hybrid DFT (HSE06) run on polar orthorhombic ZrO2 (space group 29) with a cation-site Si fraction of 3.12%, stress-free, Zr31SiO64 SQS supercell, one configuration (remark: not checked against measurements) finished: a lattice parameter = 5.287 Å, b-axis length = 5.044 Å, lattice constant c = 5.070 Å
DFT (r2SCAN) run on MAX-phase Zr2InN finished: unit-cell parameter a = 3.292 Å, lattice parameter c = 14.903 Å; vs experiment: a = 3.27, c = 14.83 Å (MAX phase)
DFT (PBEsol) run on perovskite SrTiO3, (001) film clamped to the lattice of SrIrO3, space group Ima2, pseudocubic axes a ≤ b (remark: not checked against measurements) finished: unit cell parameter a = 3.927 Å, cell length b = 3.927 Å, lattice parameter c = 3.860 Å, formula-unit volume = 59.53 Å^3, average M–X–M angle between connected octahedra = 169.6 deg
DFT (r2SCAN) run on orthorhombic O1 Ti2 Zr1 in Cmmm, no. 65, c < a < b setting finished: unit-cell parameter a = 4.667 Å, b-axis length = 8.395 Å, lattice parameter c = 3.023 Å
DFT (LDA) run on rock-salt Al0.75Sc0.25N doped with 2.08 at.% Gd (cation basis), stress-free, Al35Sc12GdN48 SQS supercell, one configuration (remark: not checked against measurements) finished: a lattice parameter = 4.163 Å
r2SCAN+rVV10 run on perovskite-type SrTiO3, (111) film at +3% biaxial strain, space group Cc, pseudocubic axes a ≤ b ≤ c (remark: not checked against measurements) finished: unit cell parameter a = 3.957 Å, cell length b = 3.960 Å, lattice parameter c = 3.960 Å, formula-unit volume = 61.98 Å^3, average M–X–M angle between connected octahedra = 170.5 deg, max. cell-angle deviation from 90° = 1.6 deg
r2SCAN+rVV10 run on AlN:Yb (8.33 cat%), layered hexagonal structure with the layers fixed flat, stress-free, Al44Yb4N48 SQS supercell, one configuration (remark: not checked against measurements) finished: a lattice parameter = 3.343 Å, lattice constant c = 4.221 Å
r2SCAN+rVV10 run on wz-AlN:Mg,Si with 16.7% Mg and 16.7% Si as percentages of all cation sites, stress-free, Al32Mg8Si8N48 SQS supercell, one configuration (remark: not checked against measurements) finished: a lattice parameter = 3.116 Å, lattice constant c = 4.983 Å
DFT (PBEsol) run on rock-salt Al0.83Sc0.17N doped with 2.08 at.% La (cation basis), stress-free, Al39Sc8LaN48 SQS supercell, one configuration (remark: not checked against measurements) finished: a lattice parameter = 4.171 Å
DFT (LDA) run on polar orthorhombic HfO2 (space group 29) with cation-site Sb at 18.8% and compensating O vacancies on 4.69% of the O sublattice, stress-free, Hf26Sb6O61 SQS supercell, one configuration (remark: not checked against measurements) finished: a lattice parameter = 5.254 Å, b-axis length = 5.023 Å, lattice constant c = 5.057 Å
DFT (PBEsol) run on La/Sb co-substituted anatase TiO2 with 1 La and 1 Sb on the Ti sublattice per 8 f.u., space group P1, fully optimized lattice, most stable atomic arrangement found, axes referred to ideal anatase with a ≤ b (remark: not checked against measurements) finished: unit cell parameter a = 3.780 Å, cell length b = 3.865 Å, lattice parameter c = 10.432 Å, formula-unit volume = 38.10 Å^3, max. cell-angle deviation from 90° = 0.7 deg
DFT (PBEsol) run on rutile-type TiO2 with 1 substitutional Ga on the Ti sublattice and 1 interstitial H per 8-formula-unit cell, most stable of the configurations tested, unstressed P1 structure, axes as in ideal rutile with a ≤ b (remark: not checked against measurements) finished: unit cell parameter a = 4.544 Å, cell length b = 4.667 Å, lattice parameter c = 2.950 Å, formula-unit volume = 31.27 Å^3, max. cell-angle deviation from 90° = 0.8 deg
DFT (LDA) run on perovskite SrTiO3 with 1 La for Sr and 1 Al for Ti in 4 formula units, lowest arrangement found, (111) film at -2% biaxial strain, space group P1, pseudocubic axes a ≤ b ≤ c (remark: not checked against measurements; for one orientation of the dopants) finished: unit cell parameter a = 3.778 Å, cell length b = 3.784 Å, lattice parameter c = 3.816 Å, formula-unit volume = 54.52 Å^3, average M–X–M angle between connected octahedra = 168.7 deg, max. cell-angle deviation from 90° = 1.5 deg
DFT (PBEsol) run on Ruddlesden-Popper Sr3Ti2O7 supercell (2 f.u.) containing 2 La and 2 Na on the Sr sublattice, lowest arrangement found, stress-free, space group Cc, the ideal Ruddlesden-Popper cell's axes a ≤ b (remark: not checked against measurements) finished: unit cell parameter a = 3.826 Å, cell length b = 3.826 Å, lattice parameter c = 20.498 Å, formula-unit volume = 150.05 Å^3, average M–X–M angle between connected octahedra = 160.7 deg, max. cell-angle deviation from 90° = 0.2 deg
hybrid DFT (HSE06) run on Hf0.5Zr0.5O2 in the polar orthorhombic Pca2_1 structure with Y replacing 3.12% and Sc replacing 3.12% of the cations, charge-balanced by vacancies on 1.56% of the O sites, stress-free, Hf15Zr15YScO63 SQS supercell, one configuration (remark: not checked against measurements) finished: a lattice parameter = 5.257 Å, b-axis length = 5.056 Å, lattice constant c = 5.092 Å
r2SCAN+rVV10 run on Ruddlesden-Popper Sr2ZrO4, (001) film at +2% biaxial strain, space group P42/ncm, the ideal Ruddlesden-Popper cell's axes a ≤ b (remark: not checked against measurements) finished: unit cell parameter a = 4.223 Å, cell length b = 4.223 Å, lattice parameter c = 12.306 Å, formula-unit volume = 109.72 Å^3, average M–X–M angle between connected octahedra = 170.0 deg
hybrid DFT (HSE06) run on polar orthorhombic (Pca21) ZrO2 with K on 6.25% of the cation sites and compensating vacancies on 4.69% of the O sites, stress-free, one quasi-random Zr30K2O61 cell (remark: not checked against measurements; a more distorted form of the stress-free polar phase is lower) finished: a lattice parameter = 5.285 Å, b-axis length = 5.050 Å, lattice constant c = 5.142 Å
DFT (r2SCAN) run on orthorhombic B2 La1 Os2 in Fddd, no. 70, cell setting with a < b < c finished: unit-cell parameter a = 6.578 Å, b-axis length = 9.183 Å, lattice parameter c = 10.187 Å
DFT (LDA) run on TiO2 (rutile), (100) film strained 50% of the way to the lattice of RuO2, space group Pnn2, the ideal rutile cell's axes (remark: not checked against measurements) finished: unit cell parameter a = 4.526 Å, cell length b = 4.491 Å, lattice parameter c = 2.998 Å, formula-unit volume = 30.47 Å^3
DFT (r2SCAN) run on wurtzite Al0.67Sc0.33N with Gd on 8.33% of the cation sites, stress-free, one quasi-random Al28Sc16Gd4N48 cell (remark: not checked against measurements) finished: a lattice parameter = 3.329 Å, lattice constant c = 5.064 Å
hybrid DFT (HSE06) run on wz-GaN:Ca,Nb with 16.7% Ca and 8.33% Nb as percentages of all cation sites, stress-free, Ga36Ca8Nb4N48 SQS supercell, one configuration (remark: not checked against measurements) finished: a lattice parameter = 3.309 Å, lattice constant c = 5.286 Å
DFT (LDA) run on wz-AlN with a cation-site Gd concentration of 16.7%, stress-free, Al40Gd8N48 SQS supercell, one configuration (remark: not checked against measurements) finished: a lattice parameter = 3.208 Å, lattice constant c = 5.061 Å
DFT (PBEsol) run on wz-AlN with a cation-site Y concentration of 25%, stress-free, Al36Y12N48 SQS supercell, one configuration (remark: not checked against measurements) finished: a lattice parameter = 3.289 Å, lattice constant c = 5.110 Å
DFT (r2SCAN) run on L10 PdCd finished: unit-cell parameter a = 3.0371 Å, lattice parameter c = 3.6675 Å; vs experiment: a = 3.028, c = 3.631 Å (diffraction)
hybrid DFT (HSE06) run on wz-Al0.75Sc0.25N:Zn,Si with 2.08% Zn and 2.08% Si as percentages of all cation sites, stress-free, Al34Sc12SiZnN48 SQS supercell, one configuration (remark: not checked against measurements) finished: a lattice parameter = 3.218 Å, lattice constant c = 5.010 Å
DFT (LDA) run on polar o-HfO2 (Pca21) with 12.5% Al on the cation sublattice in adjacent-site clusters and 3.12% compensating vacancies on the O sublattice, variable-cell relaxation to zero stress, Hf28Al4O62 supercell (remark: not checked against measurements) finished: a lattice parameter = 5.174 Å, b-axis length = 4.936 Å, lattice constant c = 4.977 Å
DFT (r2SCAN) run on wurtzite-type Al0.75Sc0.25N containing O at 6.25% of anion sites and charge-balancing cation vacancies at 2.08% of cation sites, (0001) film, equibiaxial strain -3%, one SQS realization, cell contents Al35Sc12N45O3 (remark: not checked against measurements) finished: a lattice parameter = 3.128 Å, lattice constant c = 5.143 Å
RPBE run on rock-salt LuS in Fm-3m finished: unit-cell parameter a = 5.4362 Å; vs experiment: a = 5.35 Å (cubic)
DFT (LDA) run on polar orthorhombic ZrO2 (space group 29) with a cation-site Ce fraction of 6.25%, (111) film, equibiaxial strain -1%, one SQS realization, cell contents Zr30Ce2O64 (remark: not checked against measurements) finished: a lattice parameter = 5.202 Å, b-axis length = 5.030 Å, lattice constant c = 5.049 Å
DFT (r2SCAN) run on sphalerite-type Al0.67Sc0.33N with 12.5% Zn occupancy of the cation sites and a compensating vacancy fraction of 4.17% on the N sites, stress-free, Al26Sc16Zn6N46 SQS supercell, one configuration (remark: not checked against measurements) finished: a lattice parameter = 4.571 Å
r2SCAN+rVV10 run on rutile TiO2 with 1 Ge for Ti in 8 formula units, (001) film at 0% biaxial strain, space group C2/m, the ideal rutile cell's axes a ≤ b (remark: not checked against measurements) finished: unit cell parameter a = 4.564 Å, cell length b = 4.564 Å, lattice parameter c = 2.945 Å, formula-unit volume = 30.67 Å^3, max. cell-angle deviation from 90° = 0.2 deg
DFT (r2SCAN) run on rock salt GaN with Mg on 25% of the cation sites and Ta on 12.5% of the cation sites, stress-free, one quasi-random Ga30Mg12Ta6N48 cell (remark: not checked against measurements) finished: a lattice parameter = 4.288 Å